InGa3P3Sb (space group Pmm2); PET-OMat-S (machine-learned potential) (remark: without LO-TO splitting); highest zone-center phonon frequency 345 cm-1
InTe, sheet, +1% biaxial strain in its plane; DFT (PBE) (remark: without LO-TO splitting); highest zone-center phonon frequency 192 cm-1
ordered Sn0.5Ge0.5O2 (space group Cmmm), under uniaxial strain of +1.5% in the [010] direction, other dimensions fixed; PET-MAD-S 1.6 (machine-learned potential) (remark: without LO-TO splitting); highest zone-center phonon frequency 784 cm-1
WMoO6 (space group P4mm), at 3 GPa; MACE-MPA-0 (machine-learned potential) (remark: without LO-TO splitting); highest zone-center phonon frequency 985 cm-1
ordered GaSe0.5S0.5 (space group P-6m2); DFT-LDA (remark: without LO-TO splitting); highest zone-center phonon frequency 351 cm-1; vs experiment: GaSe0.5S0.5 (alloy, layered hexagonal, P63/mmc): highest zone-centre phonon 340 cm⁻¹ (Raman spectroscopy)
Al2B2N3Sb (space group Pmm2); rev-vdW-DF2 (remark: without LO-TO splitting); highest zone-center phonon frequency 1396 cm-1
NiSbS2Te2 (space group P-6m2); PET-OMat-S (machine-learned potential) (remark: without LO-TO splitting); highest zone-center phonon frequency 456 cm-1
β-NaS (space group P63/mmc), +1% uniaxial deformation along [0001]; DFT (PBE) (remark: without LO-TO splitting); highest zone-center phonon frequency 431 cm-1; vs experiment: unstrained NaS (P63/mmc): highest zone-centre phonon 450 cm⁻¹ (powder, Raman)